{"formula": "MoSi2-type Hf2Cu", "case": "+0.8% isotropic strain within the (001) plane", "xc": "SevenNet-l3i5 (machine-learned potential)", "remark": "without LO-TO splitting", "highest optical phonon frequency at Γ [cm^-1]": 151}
{"formula": "YNiGa3", "sg": "Cmmm", "xc": "GGA-PBEsol", "density ρ [g/cm3]": 6.748, "mean nearest-neighbor separation [angstrom]": 2.515, "a [angstrom]": 4.069, "lattice constant b [angstrom]": 23.11, "cell parameter along the c axis [angstrom]": 3.734, "⟨d_NN⟩ (Ga site, 3-fold coordination) [angstrom]": 2.453}
{"formula": "LaAs2AlO6", "sg": "R3", "case": "at 7.5 GPa", "xc": "GGA-PBEsol", "mean atomic volume [Å3/atom]": 12.0}
{"formula": "Zn2InAl3O8", "sg": "Cm, #8", "case": "-4.5% (010) biaxial strain, out-of-plane dimension fixed", "xc": "GGA-PBE", "remark": "doubtful", "directionally averaged hole effective mass (harmonic mean) [m_0]": 1.903}
{"formula": "Cu2InGaO4", "sg": "P-6m2", "xc": "r2SCAN+D4", "minimum optical phonon frequency ω_min at the Γ point (imaginary modes negative) [cm^-1]": 27.24}
{"formula": "ordered Si0.5Ge0.5", "sg": "Cm, #8", "xc": "GGA-PBEsol", "a [angstrom]": 13.00, "lattice constant b [angstrom]": 3.921, "cell parameter along the c axis [angstrom]": 6.789, "density ρ [g/cm3]": 3.926, "mean nearest-neighbor separation [angstrom]": 2.384, "angle β between the conventional lattice vectors a and c [°]": 100.0}
{"formula": "trigonal Te", "sg": "P3121", "experiment": "highest zone-centre phonon = 140 cm⁻¹ (trigonal, 300 K, Raman scattering)", "xc": "GGA-PBEsol", "remark": "without LO-TO splitting", "highest optical phonon frequency at Γ [cm^-1]": 125}
{"formula": "KLaTi2O6", "sg": "Amm2", "case": "-2% biaxial strain in the (001) plane", "xc": "GGA-PBEsol", "energy difference ΔE with respect to the unstrained lattice [meV/atom]": 12.37, "half-trace of the in-plane stress tensor (compression negative) [GPa]": -8.372}
{"formula": "ordered Na0.5Li0.5C", "sg": "Imm2, #44", "xc": "PBE+D4", "mean atomic volume [Å3/atom]": 15.3}
{"formula": "WTi2VO8", "sg": "Pm, #6", "xc": "r²SCAN", "remark": "doubtful: it includes the strain energy of another functional's geometry", "formation energy from the elements [eV atom⁻¹]": -2.85}
{"formula": "BaSrHf2O6", "sg": "P4/mmm, #123", "case": "[010] axis strained uniaxially by +2%", "xc": "GGA-PBE", "electron band mass [m_0]": 0.48}
{"formula": "η2-AlCu", "case": "[001] axis strained uniaxially by +2.4%", "experiment": "unstrained AlCu (η, C2/m): density = 5.31 g/cm³", "xc": "LDA", "a [angstrom]": 11.86, "lattice constant b [angstrom]": 3.990, "cell parameter along the c axis [angstrom]": 6.930, "density ρ [g/cm3]": 5.632, "mean nearest-neighbor separation [angstrom]": 2.427, "minimum first-shell distance around Cu [angstrom]": 2.348}
{"formula": "Sr2CP2Cl2", "sg": "C2/m, #12", "case": "-2% isotropic strain within the (001) plane", "xc": "LDA", "mean atomic volume [Å3/atom]": 24.8}
{"formula": "cubic WO3", "experiment": "WO3 (P21/c): bulk modulus = 27 GPa", "xc": "LAK", "K_0 [GPa]": 258}
{"formula": "ZrNb2N3", "sg": "P-3m1", "xc": "optB88-vdW", "formation energy from the elements [eV atom⁻¹]": -1.50}
{"formula": "CdMn2ZnS4", "sg": "Pm, #6", "xc": "MACE-MPA-0 (machine-learned potential)", "remark": "not the ground state", "Hill-averaged shear modulus G_H [GPa]": 14.95, "E_VRH [GPa]": 40.79}